orthorhombic AgNaO2 (Pmmm) / MACE-MPA-0 (machine-learned potential) (remark: without LO-TO splitting) / highest zone-center phonon 517 cm⁻¹
GaIn5As3Sb3 (Pmm2) / SevenNet-l3i5 (machine-learned potential) / bulk modulus 42 GPa
orthorhombic CoFe5Pt6 (Immm) / EAM (force field) / lowest optical phonon at the zone centre (negative if imaginary) 65.25 cm⁻¹
MnFe5GeGa (Amm2), +1% uniaxial strain along [010] / HSE06 (remark: doubtful) / volume 14 Å³ per atom
cubic Mn3Pt (Pm-3m) / LDA (remark: not the ground state) / density of states within about 0.2 eV of the Fermi level 1.495 states/eV per atom / mean Fermi velocity 3.061 10⁵ m/s / spin polarisation near the Fermi level 8.29 % / largest spin moment on one atom 0.273 μB; vs measured: ordered moment = 3 μB (for Mn, give or take 0.3, at 77 K, by neutron diffraction, on a powder)
monoclinic B2F8Nb (C2/m), using the VB2F8 cell parameters / r2SCAN+D3(BJ) / mean distance to the nearest neighbour 1.463 Å / mean distance from the Nb site to its 6 nearest neighbours 2.205 Å
orthorhombic PbSi4 (Imm2) / r2SCAN / formation energy 0.2 eV per atom
trigonal CsI6MnSc (P312), +3% biaxial strain in (0001), no Poisson relaxation / MGGAC / magnetic moment 0.6 μB per atom
tetragonal Al3NbPt2 (P4/mmm) / PBEsol / lowest optical phonon at the zone centre (negative if imaginary) 53.97 cm⁻¹
trigonal C3Ta3W2Zr (P3m1) / WC (remark: doubtful: it includes the strain energy of another functional's geometry) / formation energy -0.5 eV per atom
monoclinic O7Sr2Ta2 (C2/m) / PBEsol (remark: without LO-TO splitting) / highest zone-center phonon 877 cm⁻¹
SrIn4Ge3 (P4/mmm) / MS-PBEl / density of states within about 0.2 eV of the Fermi level 0.453 states/eV per atom
orthorhombic Ni5Zn (Cmmm), uniaxial strain ∥ [100]: -1.5% / PBEsol / density of states within about 0.2 eV of the Fermi level 1.258 states/eV per atom / spin polarisation near the Fermi level -57.23 % / largest spin moment on one atom 0.433 μB / energy relative to the unstrained cell 1.060 meV/atom / uniaxial stress, positive in tension -2.147 GPa
orthorhombic CO2 (Pbcn), P = 1 GPa / HISS (remark: doubtful) / hole mass (harmonic mean over directions) 2.755 m_e
tetragonal As2Si2TaV (P4mm) / r2SCAN+SOC / density of states within about 0.2 eV of the Fermi level 0.225 states/eV per atom
tetragonal CuH4Sr (I4/mcm) / PBEsol / density of states within about 0.4 eV of the Fermi level 0.303 states/eV per atom
rhombohedral Cu4Pt3 (R3m), biaxially strained by +1.5% in the (10-10) plane / PET-OMAD-S (machine-learned potential) / energy relative to the unstrained cell 5.858 meV/atom / mean in-plane stress, positive in tension 4.632 GPa
orthorhombic Ag3Al6Au5 (Amm2) / r2SCAN / density of states within about 0.4 eV of the Fermi level 0.199 states/eV per atom
monoclinic CdNa6Sn2 (C2/m), biaxially strained by -1% in the (100) plane / r2SCAN / longest distance from Na to its first shell of neighbours 4.032 Å / strain normal to the (100) plane 0.549 %
hexagonal Be2Hf (P6/mmm), uniaxial strain ∥ [11-20]: +0.75% / GW (G₀W₀@PBEsol) / density of states within about 0.2 eV of the Fermi level 0.514 states/eV per atom / mean Fermi velocity 5.328 10⁵ m/s
trigonal Co3Pd2 (P-3m1) / PET-OMat-S (machine-learned potential) / elastic constant C44 43.19 GPa / Poisson's ratio (Hill average) 0.346 / longitudinal speed of sound in a polycrystal 5.113 km/s / transverse speed of sound in a polycrystal 2.478 km/s / elastic Debye temperature 354.3 K
monoclinic Mo3SSe7Ti (Pm) / r2SCAN+D3(BJ) / volume 20 Å³ per atom
tetragonal FeRu6Sb (P4/mmm), using the FeNi6Sb cell parameters / LDA / density of states within about 0.2 eV of the Fermi level 0.792 states/eV per atom
tetragonal Cl2IInLi2 (I-42m) / LDA / volume 25 Å³ per atom